Calculations on Li4Sr3Si2N6 (C2/m) with PBE0 yield a mean atomic volume of 12.1 Å^3/atom.
With r2SCAN+rVV10, we obtain for hexagonal Cs₂PtSn₃ (#189) a crystallographic density Dx of 5.78 g/cm^3, an energy relative to the most stable decomposition products of 147 meV atom⁻¹, a cohesive energy Ec of 3.37 eV/atom and an electronic DOS g(EF) of 0.41 per eV per atom.
Calculations on cubic NaBaScMoO₆ (#216) with r²SCAN yield a bulk modulus B0 of 153 GPa.
With r²SCAN, we obtain for interstitial H in eta-Hf3N2 (R-3m) an interstitial hydrogen binding energy of 0.87 eV, a partial atomic volume of a single added H atom of 1.3 Å^3 and a net cell magnetic moment change ΔM for one added H atom of 0.00 Bohr magnetons.
With r²SCAN, we obtain for a tetragonal Ta₄Ni₂Rh₃Ir₇(112) slab (#115) (spin-restricted) an E_surf of 3.01 J m-2.
Calculations on orthorhombic Ni₂B (#64) with r²SCAN yield a bulk modulus B0 of 251 GPa. In the lab, Ni2B (I4/mcm) shows a bulk modulus of 236.8 GPa (powder, high-pressure X-ray diffraction).
Calculations on Mg8ZnMo15O32 (Cm) with r2SCAN+U yield a largest local moment of 1.75 Bohr magnetons, a volume magnetization μ0M of 0.03 T and an energy of the lowest non-ferromagnetic order relative to the ferromagnetic state of -196 meV per magnetic atom.
Calculations on triclinic Cd₄GeSi₃SbAs₇ (#1) with r2SCAN+rVV10 yield a total magnetic moment per atom of 0.00 μB per atom.
Calculations on Ba2CeCdO5 (Ima2) with HSE06 yield a calculated minimum direct band gap of 4.06 eV.
With r²SCAN, we obtain for a rhombohedral Ru₅Os₃PdPt(0001) slab (#160) (remark: on the Pd side of (0001)) a ΔE‡_diss from H₂(g) (r²SCAN) of 0 eV.
Calculations on a hexagonal CaO(112̄4) slab (#194) with r²SCAN yield a valence band maximum below the vacuum level of 4.06 eV.
With r2SCAN+rVV10, we obtain for a trigonal RbBa₂PCl₂(011̄2) slab (#164) a VBM depth below vacuum (semi-local functional) of 3.06 eV and an electron affinity (semilocal DFT) of 1.46 eV.
Calculations on orthorhombic TbIrSi (#62) with r²SCAN yield a modulus of elasticity in shear of 73 GPa and an elastic modulus (E) of 188 GPa.
Calculations on monoclinic Hf₂ZrTa₄N₈ (#10) with GGA-PBEsol yield a mean atomic volume of 11.4 Å^3/atom.
With r2SCAN+rVV10, we obtain for tetragonal Mg₂GeTe₄ (#82) a bulk modulus B0 of 30 GPa.
Calculations on CuNi4O5 (I4/m) with r2SCAN+U yield a calculated energy band gap of 1.06 eV.
Calculations on trigonal CaGaAlSi (#156) with r²SCAN yield a mean formation energy of a set of vacancies of 1.02 eV.
Calculations on Ac4Ga2AsN5 (C2/c) with r2SCAN+rVV10 yield a calculated energy band gap of 1.16 eV.
Calculations on orthorhombic ThCu (#63) with r²SCAN yield a crystallographic density Dx of 10.82 g/cm^3, an energy relative to the most stable decomposition products of 22 meV atom⁻¹, a cohesive energy Ec of 5.03 eV/atom and an electronic DOS g(EF) of 1.14 per eV per atom.
Calculations on a rhombohedral In₉Sn₇OTe₁₅(123̄2) slab (#160) with r2SCAN+rVV10 yield an E_surf of 0.38 J m-2.
With DD-r2SCANH with spin-orbit coupling, we obtain for monoclinic Ca₈PtGe₁₅O₄₀ (#8) a calculated energy band gap of 4.26 eV.
With r²SCAN, we obtain for triclinic CaSc₈SiS₁₀ (#2) a bulk modulus B0 of 74 GPa.
Calculations on rhombohedral TiTa₄N₅ (#166) with r²SCAN yield an E_form of -1.45 eV/atom.
Calculations on an orthorhombic K₂HfO₃(011) slab (#62) with r²SCAN yield a valence band maximum below the vacuum level of 3.69 eV.